Computed values

Crystal	Symmetry	System	Method	Remark	Result	lab value
SrIn2H2 (strontium indium hydride)	P-3m1, No. 164	-	DFT-PBEsol	-	theoretical density 5.655 g cm⁻³; nearest-neighbor distance averaged over all atoms 2.065 Å; cell length a 4.775 Å; cell length c 4.747 Å; average distance from the In site to its first coordination shell 1.889 Å	-
Sc2TiN (scandium titanium nitride)	Immm, No. 71	with the lattice vectors of Sc2ZrN	PBEsol+DMFT	-	largest paramagnetic-state d-shell local moment at long times 0.287 Bohr magnetons; largest equal-time local magnetic moment of any d shell 1.632 Bohr magnetons; quasiparticle mass renormalisation 1.165	-
c-BN	-	-	RPA@r2SCAN	-	formation energy -1.31 eV/atom	formation enthalpy = -266.8 kJ/mol (cubic (c-BN), 298 K, fluorine combustion calorimetry)
In2Al2PSbAs2	Pm	-	DFT-r2SCAN	-	volume 26.3 Å³ per atom	-
ScClI2	C2/m, No. 12	-	r2SCAN+rVV10	-	volume 35.6 Å³ per atom	-
In2Ga3AsP4	R3m, No. 160	-	DFT-PBEsol	doubtful: the gap is so narrow that the bands may be inverted	hole effective mass mh* harmonically averaged over directions 0.134 m_e	-
La2RuGe (lanthanum ruthenium germanide)	Amm2, No. 38	-	HISS	-	volume 25.5 Å³ per atom	-
MgPb2I6	C2/m	+3% uniaxial strain along [010], other dimensions held	HSE06+D3(BJ)	-	theoretical lowest direct band-gap energy E_dir 3.292 eV; strain energy per atom 3.613 meV/atom; stress along the uniaxial loading direction (positive for tension) 0.983 GPa	-
Li6S2Se	I4/mmm, No. 139	biaxially strained by +0.75% in the (001) plane	DFT-r2SCAN	without LO-TO splitting	highest optical phonon frequency at Γ 481 cm^-1	-
RuPdO2 (ruthenium palladium oxide)	R-3m, No. 166	-	AM05	-	volume 11.1 Å³ per atom	-
Al5P2As3	C2, No. 5	-	DFT-r2SCAN	-	volume 21.9 Å³ per atom	-
In2AlN2Sb	P3m1, No. 156	-	r2SCAN+SOC	doubtful	density of electronic states g(E) within roughly 0.2 eV on either side of the Fermi level 0.233 states/eV per atom	-
BaYAgS3 (barium yttrium silver sulfide)	Cmcm, No. 63	-	DFT (LDA)	-	bulk modulus K 63 GPa	-
BaBeSnO4	Cm	-	r2SCAN+D3(BJ)-ATM	-	mean clamped-ion dielectric constant 3.225; long-wavelength refractive index n∞ averaged over polarisation directions 1.796	-
MgAs2O6	P-31m, No. 162	-	DFT-PBEsol	-	Voigt–Reuss–Hill shear modulus 80.67 GPa; Young's modulus (Voigt–Reuss–Hill average) 203.1 GPa; elastic constant C11 346.7 GPa; elastic constant C12 135.6 GPa; elastic constant C13 54.91 GPa	-
rock-salt HfN	Fm-3m, No. 225	sheared by +1.8% between the [110] and [001] axes	DFT-HSE06	-	theoretical band-gap energy 0.00 eV	unstrained HfN (Fm-3m): band gap = 0 eV (a metal, no gap)
wurtzite-derived ZnSiN2	-	sheared by +1.8% between the [001] and [100] axes	vdW-DF-cx	-	strain energy per atom 0.956 meV/atom; shear stress 1.624 GPa	-
Ag2MgSiS3Se	Cm, No. 8	-	DFT-PBEsol	-	Debye temperature from elastic constants 241.6 K	-
Mg2H2O3	P-3m1, No. 164	ε_[11-20] = -1%, uniaxial	rVV10	-	volume 8.6 Å³ per atom	-
HfMo3S6Te2	P3m1	-	rev-vdW-DF2	-	density of electronic states g(E) within roughly 0.4 eV on either side of the Fermi level 0.214 states/eV per atom	-
YInO3	Cm	-	DFT (LDA)	doubtful: it includes the strain energy of another functional's geometry	mixing enthalpy with respect to C2/m Y2O3 and C2/m In2O3 16.38 meV/atom	-
TaNbCSe2	P3m1, No. 156	-	rVV10	-	density of electronic states g(E) within roughly 0.2 eV on either side of the Fermi level 0.208 states/eV per atom; Voigt–Reuss–Hill shear modulus 44.35 GPa; Young's modulus (Voigt–Reuss–Hill average) 109.9 GPa; elastic constant C11 235.9 GPa; elastic constant C12 48.74 GPa; elastic constant C13 21.85 GPa	-
delafossite YCuO2	R-3m, No. 166	biaxially strained by +0.8% in the (0001) plane	DFT-PBEsol	-	frequency of the lowest Γ-point optical mode (negative values denote imaginary frequencies) 122.8 cm^-1; basal-plane (⊥ c) lattice thermal conductivity at room temperature 15.39 W m-1 K-1	-
Cd3SeTe2	P-4m2, No. 115	-	DFT-PBEsol	-	frequency of the lowest Γ-point optical mode (negative values denote imaginary frequencies) 26.47 cm^-1; directionally averaged lattice thermal conductivity κL at room temperature 4.006 W m-1 K-1; basal-plane (⊥ c) lattice thermal conductivity at room temperature 4.185 W m-1 K-1; lattice thermal conductivity parallel to c (300 K) 3.649 W m-1 K-1; orientation-averaged phonon thermal conductivity at room temperature for isotopically pure material 4.056 W m-1 K-1	-